r2SCAN+rVV10 predicts that Hg1 O3 V1 (No. 14) (remark: without LO-TO splitting) has a top optical phonon of 995 cm⁻¹.

r²SCAN predicts that Cd2 Tm2 Zn15 (No. 166) has a density of 8.47 g/cm³, an energy above competing phases of 14 meV/atom and a states at Fermi level of 0.22 per eV per atom.

HSE predicts that O1 Si1 Sr3 (No. 167) has a theoretical band gap of 0.63 eV. Measurements on O1 Si1 Sr3 (Pnma) find an optical gap of 0.84 eV (from a Tauc plot for a direct gap, at room temperature, by diffuse reflectance, on a pressed powder).

r2SCAN+rVV10 gives lead fluoroberyllate (No. 121) a net moment of 0.00 μB per atom.

HSE predicts that Au1 Na1 Te1 (No. 62) has a theoretical least direct gap of 1.75 eV and a theoretical band gap with spin-orbit coupling of 1.57 eV.

GGA-PBEsol predicts that orthorhombic mercuric oxide has a volume of 16.4 Å³ per atom. Measurements on it find a volume of 16.07 Å³/atom (diffraction).

r2SCAN, for the best-conducting or the mean polarisation gives CsCl-type ScAl an energy of the lowest plasmon for the best-conducting or the mean polarisation of 14.53 eV.

r2SCAN, for the best-conducting or the mean polarisation predicts that RhBi2 (P21/c) has an energy of the lowest plasmon for the best-conducting or the mean polarisation of 15.10 eV.

rev-vdW-DF2 predicts that alpha-tin monosulfide (No. 62) has a volume of 24.6 Å³ per atom. In the lab, it shows a volume of 24.19 Å³/atom (diffraction).

BEEF-vdW predicts that Cs1 Li1 O3 Te1 (No. 160) has a volume of 25.1 Å³ per atom.

r²SCAN gives B6 Lu1 Mn2 (No. 71) a volume of 8.9 Å³ per atom.

r²SCAN predicts that C2 Fe1 Tb1 (No. 38) has an energy of formation of -0.29 eV per atom.

r2SCAN+rVV10 predicts that Br1 I1 Tl1 (No. 119) has a least plasma energy over polarisations of 0.13 eV, a share of sunlight that a flat surface absorbs of 60 %, a plasmonic quality −ε1/ε2 at 633 nm of 0.00, a reflectance at 633 nm of 41 % and a contrast of the reflectance between polarisations at 633 nm of 79 points.

a calculation of effective masses (r2SCAN on HSE06+D3's structure, without spin-orbit coupling) predicts that LaCdI5 (C2/m) has a hole mass in the lightest direction of 0.64 mₑ, a hole mass in the heaviest direction of 2.15 mₑ, a holes' distance to the next band at their edge of 0.37 eV, an electrons' least distance to the next band, among the states near their edge of 0.14 eV, a holes' least distance to the next band, among the states near their edge of 0.13 eV and a distance from the electrons' edge to the other spin's of 0.00 eV.

HSE predicts that F4 Sn1 Tl2 (No. 42) has a theoretical band gap of 2.87 eV.

GGA-PBE predicts that Li2InGa (F-43m) has a volume of 17.9 Å³ per atom.